Calculated properties

Within SOGGA, triclinic CuWO4 (P-1) is found to have a density of states within about 0.4 eV of the Fermi level of 0.406 states/eV per atom.
Within GGA-PBEsol, Ti₂NbSn (P4₂/mmc) is found to have a density of states within about 0.4 eV of the Fermi level of 1.396 states/eV per atom, a spin polarisation near the Fermi level of 0.37 %, a highest zone-centre vibration of the computed cell of 299.2 cm⁻¹ and a largest spin moment on one atom of 0.102 μB.
Within r²SCAN+SOC, Zr27O49 (P3m1) (+1.6% biaxial strain in the (11-20) plane, other dimensions held) (remark: doubtful: the cells may differ in a second way, such as a distortion that only some of them made, so their differences needn't come from the stated change) is found to have a density of states within about 0.4 eV of the Fermi level of 0.122 states/eV per atom.
Within r²SCAN, InB₅P₃As₃ (Cm) (shear strain of +3% between the [100] and [010] directions) is found to have a density of states within about 0.4 eV of the Fermi level of 0.111 states/eV per atom, an energy relative to the unstrained cell of 3.613 meV/atom and a shear stress of 2.636 GPa.
Within HSE, Ti₂AlO₅ (Cmcm) is found to have a density of states within about 0.4 eV of the Fermi level of 0.154 states/eV per atom.
La₂YMn₄Sn₄ (Immm) was studied in MS0 (remark: not the ground state), where its density of states within about 0.4 eV of the Fermi level equals 0.745 states/eV per atom, its spin polarisation near the Fermi level equals -59.73 % and its largest spin moment on one atom equals 3.769 μB.
ordered ZrSe₁.₆Te₀.₄ (P3m1) ((0001) plane strained biaxially by -3%) was studied in OFR2, where its density of states within about 0.4 eV of the Fermi level equals 0.219 states/eV per atom.
Mn13Fe3 (Amm2) (-2.4% biaxial strain in the (100) plane) was studied in GGA-PBEsol (remark: doubtful), where its density of states within about 0.4 eV of the Fermi level equals 1.234 states/eV per atom, its spin polarisation near the Fermi level equals -9.35 %, its largest spin moment on one atom equals 1.299 μB, its energy relative to the unstrained cell equals 13.04 meV/atom and its mean in-plane stress, positive in tension equals -8.623 GPa.
Mg₆Ir₄ZnCdSi₄ (Cm) was studied in SG4, where its density of states within about 0.4 eV of the Fermi level equals 0.229 states/eV per atom.
Within GGA-PBEsol, β-Fe₂PO₅ (remark: not the ground state) is found to have a density of states within about 0.4 eV of the Fermi level of 0.557 states/eV per atom, a spin polarisation near the Fermi level of -81.03 % and a largest spin moment on one atom of 3.867 μB. Measurements on Fe2PO5 (Pnma) find an ordered moment of 4.22 μB (for Fe, the larger of two iron sites, at 12.1 K).
Within r²SCAN, Ta₄V₂FeCo (P4/mmm) is found to have a density of states within about 0.4 eV of the Fermi level of 0.792 states/eV per atom, a spin polarisation near the Fermi level of 19.08 % and a largest spin moment on one atom of 1.365 μB.
Within SCAN+rVV10, Sc₃YN₂ (P6₃/mmc) is found to have a density of states within about 0.4 eV of the Fermi level of 0.721 states/eV per atom.
Within AM05, Y2C3 (I-43d) is found to have a density of states within about 0.4 eV of the Fermi level of 0.347 states/eV per atom.
Within GAM, ScZr₃Cu₄ (I4/mmm) (I4/mmm atomic arrangement with 50% mixed pairs) is found to have a density of states within about 0.4 eV of the Fermi level of 1.175 states/eV per atom.
Within r²SCAN, Cu2CrSiSe4 (Pmn21) is found to have a density of states within about 0.4 eV of the Fermi level of 0.282 states/eV per atom, a spin polarisation near the Fermi level of 96.91 % and a largest spin moment on one atom of 3.838 μB.
Fe₂Ni₉Ge (P4/mmm) was studied in optB88-vdW, where its density of states within about 0.4 eV of the Fermi level equals 0.899 states/eV per atom, its spin polarisation near the Fermi level equals -44.06 % and its largest spin moment on one atom equals 2.826 μB.